DFT results

| Compound | Space group | Case | experiment | Theory | Remark | Result |
|---|---|---|---|---|---|---|
| MoS2 | - | sheet | - | HSE03 | - | calculated band gap 1.99 eV |
| L11 CoPt | - | (11-20) slab, 8.1 Å film | - | DFT (PBE) | - | mean distance to the nearest neighbour 2.540 Å; distance between the film's outermost nuclei 6.724 Å; shortest distance between two atoms 2.449 Å |
| Pb3C2Ge | P3m1 | (11-20) slab, 4.0 Å film | - | PBE+D3 | - | calculated band gap 0.47 eV |
| B4 ZnO | - | - | a = 3.25, c = 5.204 Å (bulk) | DFT-LDA | - | lattice constant a 3.187 Å; lattice constant c 5.152 Å |
| ScInAlN3 | Imm2 | - | - | DFT (PBEsol) | - | lattice constant a 3.101 Å; lattice constant b 4.472 Å; lattice constant c 9.309 Å; density 5.886 g/cm³; mean distance to the nearest neighbour 2.123 Å; shortest distance between two atoms 2.055 Å |
| PtNiSn2 | Pnnm | - | - | DFT (PBE) | - | volume 19.4 Å³/atom |
| NbFeO4 | Cmmm | Cl substitutional on O (next to 2 Fe and 1 Nb), under +2% of biaxial strain in the (001) plane ({001} on the underlying tetragonal axes), 1 in 16 | - | DFT (PBE) | not the ground state; doubtful: it includes the strain energy of another functional's geometry | substitution energy 1.93 eV |
| diamond cubic Si | Fd-3m | (111) slab, 12.6 Å film, hydrogen-capped | - | DFT (PBE) | - | distance between the film's outermost nuclei other than H 10.19 Å; shortest distance between two atoms other than H 2.358 Å |
| ordered Ge2.5Si0.5N4 | R-3m | neutral Ge vacancy (4-fold site), 28-atom cell, from the pure elements | - | DFT-LDA | doubtful: it includes the strain energy of another functional's geometry | formation energy 8.62 eV |
| PtS2 | P-3m1 | two-dimensional crystal, 4 layers | - | PBE+D3(BJ) | - | electron effective mass 0.37 m_e |
| Hf4CN3 | I4/mmm | neutral Hf vacancy (next to 2 C and 4 N), 32-atom cell | - | r2SCAN meta-GGA | - | mean outward shift of the defect site's first shell of neighbours 0.086 Å; largest shift of a host atom 0.124 Å |
| Ga2AlP3 | Imm2 | (100) surface, 3.9 Å film | - | DFT (PBEsol) | - | ionization potential 5.73 eV |
| CaSiO3 | R-3c | - | CaSiO3 (P-1): volume = 13.36 Å³/atom (diffraction) | PBE+D3 | - | volume 14.0 Å³/atom |
| AlLaGe | - | slab cut parallel to the (110) plane, about 8 Å thick | - | DFT-LDA | - | work function 3.74 eV |
| TlLuPI | - | two-dimensional crystal | - | DFT (PBEsol) | - | lattice constant a 4.012 Å; height between the outermost atoms 5.135 Å |
| CaCoNiAs2 | I-4m2 | (100) surface, 4.0 Å film | - | PET-OMat-S (machine-learned potential) | - | surface energy 0.74 J/m2 |
| ordered Mg0.25Cd0.75Se0.5Te0.5 | P3m1 | (11-20) slab, 11.3 Å film | - | DFT (PBE) | - | ionization potential 5.44 eV |
| SnZrS4 | P2/m | - | - | MACE-MPA-0+D3(BJ) (machine-learned potential) | - | volume 22.4 Å³/atom |
| AgZr2 | - | slab cut parallel to the (001) plane, about 12 Å thick, with Ti for the outermost Zr | - | WC | - | work function 3.15 eV |
| perovskite CrYO3 | - | (100) slab, 5.5 Å film | - | MACE-MPA-0+D3(BJ) (machine-learned potential) | not the ground state | surface energy 1.76 J/m2 |
| ordered In0.6Ga0.2Al0.2P0.8As0.2 | Cm | - | - | DFT-LDA | - | volume 23.2 Å³/atom |
| Ga5P2As3 | R3m | (11-20) surface, 8.0 Å film | - | DFT-LDA | - | ionization potential 5.20 eV |
| ordered Hf0.5Ti0.5GeSi | C2 | (100) slab, 8.7 Å film | - | DFT (PBE) | - | work function 4.08 eV |
| Cd2SeTe | P3m1 | (11-20) surface, 6.8 Å film | - | DFT (PBE) | - | surface energy 0.20 J/m2 |
| ordered TiSi0.75Ge0.25 | Fmmm | - | - | DFT-LDA | - | density of states within about 0.4 eV of the Fermi level 0.642 states/eV per atom |
| HfZrN2 | P-6m2 | Na substituting for Hf, 11.1% Na | - | DFT (PBE) | - | lattice constant a 3.175 Å; lattice constant c 5.473 Å; mean distance from the doped site to its 6 nearest neighbours 2.377 Å; change in volume per atom 0.289 % |
| L12 PdFe3 | - | neutral N interstitial, 32-atom cell | - | DFT (PBE) | doubtful | net spin moment of the cell 65.24 μB |
| CrGe2S3 | Immm | - | - | PET-OMat-S (machine-learned potential) | - | volume 18.7 Å³/atom |
| GaSe | - | As substitutional on Se in a sheet, 1 in 18 | - | r2SCAN meta-GGA | doubtful | substitution energy 1.75 eV |
| W3S5Se | Cm | - | - | DFT-LDA | - | calculated widest gap near the Fermi level 0.830 eV; calculated gap between filled and empty levels 0.830 eV |
| CaMgF4 | Cmmm | (010) surface, 7.1 Å film | - | HSE06@PBE | - | calculated smallest direct gap 8.191 eV |
| ordered CdS0.25Se0.25Te0.5 | R3m | - | - | DFT-LDA | - | calculated gap between filled and empty levels 0.000 eV |